Calculated properties

- rhombohedral GaAl3O6 in R-3, +1% biaxial strain in the (0001) plane: HSE06@PBE calculated bandgap 6.33 eV [observed: GaAl3O6 (alloy, R-3c): band gap = 7.88 eV (film, XPS energy-loss onset)]
- Ba4TiSnO8 in C2/m: PBEsol calculated bandgap 2.92 eV
- Cs3HI2 in P4/mmm: GW (G₀W₀@PBE) calculated bandgap 4.92 eV
- rock salt indium nitride in Fm-3m: r²SCAN calculated bandgap 0.42 eV [observed: InN (phase not stated): band gap = 0.7 eV (typical value)]
- orthorhombic CuInPI in I212121, +1.5% biaxial strain in the (100) plane: LDA calculated bandgap 0.18 eV
- orthorhombic GeHf2O6 in C222, +0.5% biaxial strain in the (100) plane: HSE06@PBE calculated bandgap 6.01 eV
- CuPt-ordered InGaSb2, -1% uniaxial strain along [11-20]: PBEsol calculated bandgap 0.00 eV [observed: unstrained Ga0.5In0.5Sb (alloy, F-43m): band gap = 0.34 eV]
- In2AlAsSb2 in F222, -1.5% biaxial strain in the (001) plane: LDA calculated bandgap 0.00 eV
- CdRh2O4 spinel, on the lattice of ZnRh2O4: PBE calculated bandgap 0.94 eV
- orthorhombic Zr2GeSiO8 in Cmm2, on the lattice of Zr2TiSiO8: PBE0 calculated bandgap 4.85 eV
- HgPbTe2 in P-4m2: PBE+D3(BJ) calculated bandgap 0.00 eV
- cubic Ta2MoCd in Fm-3m: PBE calculated bandgap 0.00 eV
- tetragonal Mn2Cu3 in I4/mmm, +1% uniaxial strain along [100]: PBEsol calculated bandgap 0.00 eV
- tetragonal Hf4CN2 in I-4m2, -1.5% uniaxial strain along [110]: PBE calculated bandgap 0.00 eV
- SiO2 in P6222, -3% biaxial strain in the (0001) plane, other dimensions held: HSE06@PBE calculated bandgap 7.61 eV [observed: unstrained SiO2 (amorphous, fused silica): band gap = 9.0 eV (298 K)]
- trigonal GeTiCSn in P3m1, on the lattice of GeSiCSn: r²SCAN+rVV10 (remark: doubtful: so small a gap may close between the k-points) calculated bandgap 0.03 eV